First-principles data

- La2Au2GeSn in P3m1: PET-MAD-S 1.6 (machine-learned potential) mean atomic volume 25 A^3/atom
- ordered YSc0.5Al0.5N2 in P2/m: DFT (PBEsol) (remark: doubtful) lowest zone-centre optic mode frequency (negative when imaginary) 49.31 cm^-1
- ordered Ge0.5Si0.5O2 in C2: HSE06@PBE theoretical energy band gap 6.0 eV
- iron cobalt tungsten oxide FeCoW2O8 in P2, +3% (001) biaxial strain, out-of-plane dimension fixed: DFT (PBE) average nearest-neighbor distance 1.914 Å, shortest Co nearest-neighbour distance 2.108 Å, longest Co–neighbour distance in the first coordination sphere 2.269 Å
- Rb6NiGe2O8 in P-1: PBE+U net magnetization 0.1 μB/atom
- Ga2SbBi in P4mm, at 6 GPa: PBE+D3(BJ) (remark: without LO-TO splitting) highest optical phonon frequency at Γ 162 cm^-1
- Ni2Ga2N in P4/mmm, on the lattice of Ni2Fe2N: DFT-LDA density of electronic states g(E) within roughly 0.2 eV on either side of the Fermi level 0.305 states/eV per atom, largest local magnetic moment (spin contribution) 0.000 μB
- indium yttrium aluminum nitride In2YAlN4 in P1: r2SCAN meta-GGA (remark: doubtful) harmonic average of the effective mass of holes over crystal directions 1.624 m_0
- LiZnP in F-43m: DFT (PBE) harmonic average of the effective mass of holes over crystal directions 0.229 m_0
- lutetium copper sulfide Lu2CuS4 in I4/mmm: SevenNet-0 (machine-learned potential) formation enthalpy -1.2 eV per atom
- tantalum niobium nitride Ta2NbN3 in Amm2: DFT (PBEsol) mean atomic volume 11 A^3/atom
- cadmium zinc telluride Cd2ZnTe3 in P-3m1: DFT (PBE) theoretical energy band gap 0.0 eV
- indium telluride In2Te3 in Imm2: PBEsol0 theoretical smallest valence-to-conduction band gap at the same k-point 1.260 eV; vs observed: In2Te3 (F-43m): smallest direct gap 1.14 eV (298 K)
- ordered MgS0.5Se0.25Te0.25 in P3m1: DFT (PBE) mean atomic volume 27 A^3/atom
- ordered In0.5Sc0.5N in R3m: DFT-LDA harmonic average of the effective mass of holes over crystal directions 0.920 m_0
- γ-GaSe in R3m, biaxial ε_∥ = +2.4%, (0001) plane: rev-vdW-DF2 mean atomic volume 26 A^3/atom; vs observed: unstrained GaSe (P63/mmc): volume 24.13 Å³/atom (diffraction)
- Sc3AlO6 in Cm: DFT (PBE) theoretical smallest valence-to-conduction band gap at the same k-point 4.125 eV
- vanadium nickel silicide VNiSi4 in R-3m: DFT (PBE) density of electronic states g(E) within roughly 0.2 eV on either side of the Fermi level 0.573 states/eV per atom
- magnesium zinc oxide Mg2ZnO3 in Immm: DFT (PBE) theoretical energy band gap 2.9 eV
- Hf3S4Se2, atomically thin sheet, in-plane ε_xx = ε_yy = +0.75%: DFT (PBEsol) (remark: doubtful) electron effective mass m* 0.41 m_0
- intermetallic AgMgAuSn in F-43m: DFT (PBEsol) mean atomic volume 19 A^3/atom
- strontium zirconium oxide Sr3Zr2O7 in I4/mmm: DFT (PBEsol) theoretical smallest valence-to-conduction band gap at the same k-point 3.331 eV
- cadmium lead telluride CdPbTe2 in P-4m2: DFT-LDA electron effective mass m* 0.23 m_0
- SnGeTe2 in C2: HSE06 hybrid DFT theoretical energy band gap 0.2 eV
- ordered AlP0.875As0.125 in Pmm2: DFT (PBE) lattice constant a 3.914 Å, lattice constant b 7.830 Å, c 11.05 Å, crystallographic density D_x 2.488 g cm⁻³, average nearest-neighbor distance 2.388 Å, shortest P nearest-neighbour distance 2.381 Å
- lonsdaleite (C): DFT (PBE) lowest zone-centre optic mode frequency (negative when imaginary) 526.9 cm^-1
- ordered Mg0.5Zn0.5SnO3 in R3: DFT (PBEsol) (remark: without LO-TO splitting) highest optical phonon frequency at Γ 611 cm^-1
- In2MgSbP in P63mc: MACE-MPA-0 (machine-learned potential) bulk modulus B 44 GPa
- cubic spinel Ge3N4: PW91 structural energy difference relative to the P63/m form 71.51 meV/atom
- intermetallic RuCr2Pd in P4/mmm: DFT (PBEsol) net magnetization 0.0 μB/atom
- ordered MoS0.5SeTe0.5 in P3m1: vdW-DF-C09 theoretical smallest valence-to-conduction band gap at the same k-point 0.731 eV
- calcium magnesium platinum oxide CaMgPt3O8 in R3m: DFT-LDA mean atomic volume 12 A^3/atom